Computed values

Calculations on Ti₅Ga₂P₂ (titanium gallium phosphide) (space group Cmce) with r²SCAN yield an electric field gradient V_zz at Ga of 9.07 ×10²¹ V/m², a Ga quadrupolar asymmetry parameter η_Q of 0.32, a magnitude of e²qQ/h at the Ga site of 37.5 MHz, a highest Ga NQR frequency of 19.1 MHz, an electric field gradient V_zz at P of 3.16 ×10²¹ V/m² and a P quadrupolar asymmetry parameter η_Q of 0.28.
With HSE06, we obtain for BaAgP3O9 (space group P212121) a calculated minimum direct band gap of 5.16 eV and a calculated band gap in the presence of spin-orbit coupling of 5.08 eV.
With r²SCAN, we obtain for the V-Fe-Co-Ni compound VFeCoNi (space group Pmmm) an orbital-resolved DOS at E_F for V 3d (eV⁻¹ per V atom) of 0.49, an orbital-resolved DOS at E_F for Fe 3d (eV⁻¹ per Fe atom) of 0.37, an orbital-resolved DOS at E_F for Co 3d (eV⁻¹ per Co atom) of 0.51 and an orbital-resolved DOS at E_F for Ni 3d (eV⁻¹ per Ni atom) of 0.26.
With r²SCAN+U shifted to the HSE06 gap, we obtain for manganese tungstate (MnWO₄) (space group C2/c) a long-wavelength refractive index of 2.19, an optical dielectric constant of 4.79, a n at 589 nm of 2.27, a long-wavelength refractive-index anisotropy of 0.245, a birefringence at 589 nm of 0.293 and an Abbe number (ν_d) of 18. In the lab, MnWO4 (P2/c) shows a refractive index of 2.24 (at 589 nm, mean index, averaged over directions). In the lab, MnWO4 (hübnerite, P2/c) shows a size of the birefringence of 0.13 (single crystal, at 589 nm). In the lab, MnWO4 (monoclinic wolframite-type, P2/c) shows an electronic permittivity of 5.48 (single crystal, along b, 10 K, polarized infrared reflectivity).
With r²SCAN, we obtain for Ti6FeCo (space group Amm2) a plasma frequency of 1.97 eV, a r.m.s. Fermi speed of 1.57 ×10⁵ m/s, a ρ·λ of 22.0 ×10⁻¹⁶ Ω m², a lowest Drude plasma frequency of 0.99 eV, a maximum plasma frequency of 2.99 eV and a product of bulk resistivity and mean free path (ρ_0λ) along the optimal axis of 10.6 ×10⁻¹⁶ Ω m².
Calculations on the Sr-Rh-Pd-Bi compound Sr₂Rh₃PdBi₄ (space group P4̄m2) with r²SCAN+rVV10 yield a heat of formation of -0.50 eV/atom.
With r²SCAN, we obtain for the Er-Co-Al compound Er₂CoAl₃ (space group P6₃/mmc) a stiffness coefficient c11 of 185 GPa, a stiffness coefficient c12 of 52.7 GPa, a stiffness coefficient c13 of 43.9 GPa, a stiffness coefficient c33 of 179 GPa and a stiffness coefficient c44 of 63.8 GPa.
With r²SCAN+U, we obtain for CaCuGaLaO₅ (space group Cm) a calculated E_gap of 1.55 eV.
Calculations on the La-Au-Ga compound LaAuGa₄ (space group P2₁/m) with r²SCAN yield a heat of formation of -0.51 eV/atom.
With r²SCAN+rVV10, we obtain for TiNbTe₄ (titanium niobium telluride) (space group P2/m) an abs. cross section per particle volume (small sphere in water, 400–700 nm) of 14 μm²/μm³ and an abs. cross section per particle volume (small sphere in water, 700–1350 nm) of 8.3 μm²/μm³.
With r²SCAN, we obtain for LaPdPt₂Si₂ (lanthanum palladium platinum silicide) (space group P3̄m1) an electronic density of states at the Fermi level N(E_F) of 0.38 per eV per atom.
With r²SCAN, we obtain for BaYSi₂ (barium yttrium silicide) (space group Cmcm) an orbital-resolved DOS at E_F for Ba 5d (eV⁻¹ per Ba atom) of 0.19, an orbital-resolved DOS at E_F for Y 4d (eV⁻¹ per Y atom) of 0.19 and an orbital-resolved DOS at E_F for Si 3p (eV⁻¹ per Si atom) of 0.052.
With r²SCAN shifted to the HSE06 gap, we obtain for AgCsO₈Se₂ (space group C2/m) a long-wavelength refractive index of 2.00, an optical dielectric constant of 3.99, a n at 589 nm of 2.30, a long-wavelength refractive-index anisotropy of 0.420, a birefringence at 589 nm of 0.814 and a direct absorption onset at α = 1 μm⁻¹ of 2.19 eV.
With r²SCAN+rVV10, we obtain for magnesium indium telluride (MgIn₂Te₄) (space group I4̄2m) a VB1–VB2 splitting of 0.00 eV.
With HSE06, we obtain for Nb₃O₁₃Sb₃ (space group Cm) a calculated minimum direct band gap of 3.97 eV, a calculated band gap in the presence of spin-orbit coupling of 3.90 eV and a calculated E_g^dir (with SOC) of 3.96 eV.
Calculations on As₂BaCd₂O₈ (space group R3̄) with r²SCAN yield an average net Bader charge per Ba atom of 1.69 e, an average net Bader charge per Cd atom of 1.38 e, an average net Bader charge per As atom of 2.77 e and an average net Bader charge per O atom of -1.25 e.
With r²SCAN, we obtain for Sc₃MgN (scandium magnesium nitride) (space group P2₁/m) a number of electrons outside the atoms per formula unit of 0.16.
Calculations on KMnZrSe₃ (potassium manganese zirconium selenide) (space group Cmcm) with r²SCAN+rVV10 yield a heat of formation of -1.38 eV/atom.
Calculations on the Zr-Cu-Ga compound Zr₃Cu₆Ga₅ (space group Immm) with r²SCAN yield a 4p orbital population per Ga atom (occupied states) of 2.7 and an E_F-referenced center of mass of the occupied Ga 4p partial DOS of -3.09 eV.
Calculations on the Zr-Ta-Ni compound ZrTaNi (space group Fmmm) with r²SCAN yield an orbital-resolved DOS at E_F for Zr 4d (eV⁻¹ per Zr atom) of 0.71, an orbital-resolved DOS at E_F for Ta 5d (eV⁻¹ per Ta atom) of 0.89 and an orbital-resolved DOS at E_F for Ni 3d (eV⁻¹ per Ni atom) of 0.33.
Calculations on CGe₂Mn₂Zr₂ (space group I4/mmm) with r²SCAN yield a minimum manganese–carbon bond distance d_min of 1.97 Å, a minimum zirconium–carbon bond distance d_min of 2.32 Å and a minimum manganese–germanium bond distance d_min of 2.71 Å.
Calculations on Sr5CaBr12 (space group C2/m) with r²SCAN+rVV10 yield a m*_e (∥ layers) of 0.35 m_e, a m*_DOS (electrons) of 0.36 m_e, an effective conduction band density of states (300 K) of 5.4e+18 cm⁻³, an energy separation to the next conduction band of 0.80 eV, a hole mass of 1.3 m_e and a hole mass m_h along the layers of 2.1 m_e.
With r²SCAN+U, we obtain for MgMn₆O₁₂ (magnesium manganese oxide) (space group Cc) a m*_DOS (electrons) of 10 m_e, an effective conduction band density of states (300 K) of 7.9e+20 cm⁻³, an energy of the next same-spin conduction band above the lowest conduction band of 0.01 eV, a hole mass of 10 m_e, a density-of-states mass m_d* for holes of 11 m_e and an effective density of states in the valence band at room temperature of 9.4e+20 cm⁻³.
Calculations on La3SnC (space group Pm-3m) with r²SCAN yield a free-carrier plasma energy without interband screening of 2.99 eV, a lowest plasmon frequency of 7.09 eV, a solar absorptance at zero transmittance of 54 %, a visible transmittance T_vis at a film thickness of 10 nm of 31 % and an interband ε_2 averaged over 800–2500 nm of 18.
Calculations on CaSe2O5 (space group Pbcn) with r²SCAN yield a stiffness coefficient c11 of 67.7 GPa, a stiffness coefficient c12 of 26.7 GPa, a stiffness coefficient c13 of 44.8 GPa, a stiffness coefficient c22 of 76.7 GPa, a stiffness coefficient c23 of 28.8 GPa and a stiffness coefficient c33 of 61.1 GPa.
With r²SCAN, we obtain for Ni3Rh2Te8 (space group C2/m) a net magnetization of 0.00 μ_B/atom.
With r²SCAN, we obtain for Ti2ZnN (space group Cmcm) a stiffness coefficient c11 of 347 GPa, a stiffness coefficient c12 of 83.2 GPa, a stiffness coefficient c13 of 80.3 GPa, a stiffness coefficient c22 of 278 GPa, a stiffness coefficient c23 of 80.5 GPa and a stiffness coefficient c33 of 380 GPa.
With r²SCAN, we obtain for O₅S₂Y₂Zr₂ (space group I4/mmm) a 3p orbital population per S atom (occupied states) of 4.8 and a S 3p-band center vs. VBM (occupied states) of -1.63 eV.
With r²SCAN, we obtain for Al₃Cu₂Hf₂IrZr (space group Amm2) a stiffness coefficient c11 of 209 GPa, a stiffness coefficient c12 of 117 GPa, a stiffness coefficient c13 of 125 GPa, a stiffness coefficient c22 of 236 GPa, a stiffness coefficient c23 of 90.8 GPa and a stiffness coefficient c33 of 236 GPa.
With r²SCAN, we obtain for C15 GdFe2 (space group Fd-3m) an abs. cross section per particle volume (small sphere in water, 400–700 nm) of 14 μm²/μm³ and an abs. cross section per particle volume (small sphere in water, 700–1350 nm) of 4.5 μm²/μm³.
Calculations on the Ni-Rh-Sn compound NiRhSn (space group P4/nmm) with r²SCAN yield a real part of the relative permittivity at 633 nm of -0.70 and an imaginary part of the dielectric function at 633 nm of 21.
With HSE06, we obtain for YbNi₂H₆ (ytterbium nickel hydride) (space group P6/mmm) a calculated E_gap of 0.00 eV.